DFT results

r2SCAN gives Pb4SSe2Te (P3m1) (on the lattice of Hg4SSe2Te) (remark: doubtful: the gap is so narrow that the bands may be crossed or inverted) a calculated band-gap energy of 0.12 eV.

As measured, InLiSe2 (Pna21) has a band gap of 2.83 eV (300 K, UV-vis-NIR transmission). PBE0+D3(BJ) gives chalcopyrite InLiSe2 a calculated band-gap energy of 3.10 eV.

HSE03 gives a 2D form of Bi2SSeTe (biaxial strain ε_∥ = -0.75%) a calculated band-gap energy of 1.72 eV.

PBE predicts that Ti3VO8 (Cm) has a calculated band-gap energy of 0.35 eV.

HSE06@PBE predicts that HfZrO4 (P-4m2) (+0.8% uniaxial strain along [001]) has a calculated band-gap energy of 6.30 eV.

PBEsol gives Y2CuO4 (I4/mmm) (on the lattice of Y2AuO4) a calculated band-gap energy of 0.00 eV.

LDA gives TiHfSi2C4 (P3m1) ((0001) biaxial strain, ε = -3%) a calculated band-gap energy of 0.82 eV.

LDA predicts that Ni4CoSi10 (I4/m) ((001) biaxial strain, ε = +1%) has a calculated band-gap energy of 0.00 eV.

PBE+SOC gives CsCl-type ZrRu a calculated band-gap energy of 0.00 eV.

PBEsol gives AlGaIn2N4 (P21) a calculated band-gap energy of 0.78 eV.

PBE gives NiPtGeSi (P21/m) (+2% [100] uniaxial strain) a calculated band-gap energy of 0.00 eV.

SCAN predicts that InCu2ScO4 (P312) has a calculated band-gap energy of 1.54 eV.

GW (G₀W₀@PBE) gives Zn2NI (P3m1) a calculated band-gap energy of 0.75 eV.

r2SCAN gives orthorhombic NbKO3 a calculated band-gap energy of 2.36 eV.

PBEsol predicts that Fe2RuCd (Fm-3m) has a calculated band-gap energy of 0.00 eV.

WC predicts that PbAuNd (P63/mmc) has a calculated band-gap energy of 0.00 eV.

HSE06 gives SnHfSe2Te2 (P2/m) a calculated band-gap energy of 0.00 eV.

Experimentally, unstrained GaCuO2 (delafossite) has an optical gap of 3.6 eV (direct absorption edge). HSEsol predicts that 2H delafossite GaCuO2 ((0001) biaxial strain, ε = +2%) has a calculated band-gap energy of 2.27 eV.

HSE06@PBE gives scheelite-type NaO4I (I41/a) (+3% biaxial strain in the (001) plane) a calculated band-gap energy of 3.93 eV.

PBE+D3(BJ) predicts that In3GaSe4 (Cm) (+3.6% uniaxial strain along [010], other dimensions held) (remark: doubtful: the gap is so narrow that the bands may be crossed or inverted) has a calculated band-gap energy of 0.05 eV.

optB86b-vdW gives CsCl-type LiPd (Pm-3m) a calculated band-gap energy of 0.00 eV.

PBE0 predicts that PbCd5S2Se4 (Cm) has a calculated band-gap energy of 2.17 eV.

PBE gives NaKSe (F-43m) (lattice parameters set to RbNaSe values) a calculated band-gap energy of 1.82 eV.

r2SCAN gives AlB3N3P (P3m1) (pressure: 1 GPa) a calculated band-gap energy of 0.00 eV.